ZnSiN2 (P3m1), at 9 GPa / GGA-PBE / ΔV/V -4.671 %
Lu3ZrS4 (No. 221) / GGA-PBE / bulk elastic modulus 108 GPa
6H-ZnS (P63mc), -1.6% biaxial strain in the (0001) plane / GGA-PBEsol / a 3.727 Å / unit-cell parameter c 18.78 Å / density ρ 4.298 g/cm^3 / avg. NN distance r_NN 2.301 Å / min. Zn–1NN distance 2.301 Å / distance from Zn to its farthest first-shell neighbor 2.316 Å [measured: unstrained ZnS (6H, P63mc): a = 3.82, c = 18.71 Å, density 4.099 g/cm³]
Sc2AlN3 (P-3m1), -1.6% uniaxial strain along [0001] / GW (G0W0 from PBE) (remark: doubtful: the result may have an error that comes from the set-up or the analysis) / calculated smallest direct gap 2.918 eV
W3Mo5N8 (No. 164), at 6 GPa / CHGNet 0.3.0 (machine-learned potential) / mean atomic volume 10.1 A^3/atom
MoS2, atomically thin sheet, +0.8% uniaxial strain in its plane, at right angles to a shortest lattice vector / PET-OMAD-S (machine-learned potential) / lowest ω_opt(Γ) (< 0 if imaginary) 261.2 1/cm
Mn3Sb4O6F6 (No. 217) / r²SCAN / largest on-site spin moment 4.590 μ_B
Li4SnH4 (No. 87), on the lattice of Li4VH4 / revPBE / average DOS within approximately ±0.2 eV of the Fermi level 0.162 states/eV per atom
Ga2NSb (No. 115) / PBE+D3(BJ) (remark: doubtful) / average DOS within approximately ±0.2 eV of the Fermi level 0.339 states/eV per atom
6R-CaGe2 (R-3m) / GGA-PBE / bulk elastic modulus 50 GPa
HfTiSi4 (No. 38), +3% biaxial strain in the (001) plane / GGA-PBE / mean atomic volume 16.0 A^3/atom
elpasolite-type Cs2AgInF6, -3% uniaxial strain along [001] / GGA-PBEsol / mean atomic volume 18.2 A^3/atom
HfSiCSn (No. 156), on the lattice of GeSiCSn / GGA-PBEsol / average DOS within approximately ±0.2 eV of the Fermi level 0.174 states/eV per atom / mean Fermi velocity ⟨v_F⟩ 5.925 10⁵ m/s
Mg2Cd4Se3Te3 (No. 156), -1.6% uniaxial strain along [11-20] / GGA-PBEsol / m_e* 0.09 m0
VTiSi4 (No. 22) / GGA-PBEsol / average DOS within approximately ±0.2 eV of the Fermi level 0.330 states/eV per atom
Ga3As2Sb (Imm2), -1% biaxial strain in the (100) plane / GGA-PBE / elastic strain energy 2.021 meV per atom / average in-plane stress (σ_xx + σ_yy)/2 (tensile > 0) -1.213 GPa
PbHfMoO6 (No. 216) / PET-MAD-S 1.6 (machine-learned potential) (remark: without LO-TO splitting) / highest phonon wavenumber at q = 0 (without LO–TO splitting) 913 1/cm
SrPb2Si2 (No. 164), on the lattice of SrAl2Si2 / GGA-PBEsol / calculated band gap 0.00 eV
Pt2PdNiSi4 (Pm), +2% biaxial strain in the (001) plane, other dimensions held / GGA-PBEsol / average DOS within approximately ±0.2 eV of the Fermi level 0.263 states/eV per atom / elastic strain energy 13.82 meV per atom / average in-plane stress (σ_xx + σ_yy)/2 (tensile > 0) 7.548 GPa
InGa3Al2As6 (No. 156), -0.5% biaxial strain in the (11-20) plane / GGA-PBEsol / mean atomic volume 23.5 A^3/atom
Ti4C3 (R-3m), -1.5% biaxial strain in the (10-10) plane / GGA-PBEsol / mean atomic volume 12.2 A^3/atom
AgCuBr2 (R3m), +2.25% uniaxial strain along [0001] / GFN1-xTB (tight binding) / elastic strain energy 1.539 meV per atom / uniaxial stress σ (positive in tension) 0.816 GPa
InGa3N4 (No. 156) / TPSS / mean atomic volume 12.6 A^3/atom
Ba2LaRuO6 (No. 2), +2% uniaxial strain along [100], other dimensions held / WC / largest on-site spin moment 1.869 μ_B [measured: unstrained Ba2LaRuO6 (P-1): ordered moment 1.96 μB (powder, for Ru, neutron diffraction)]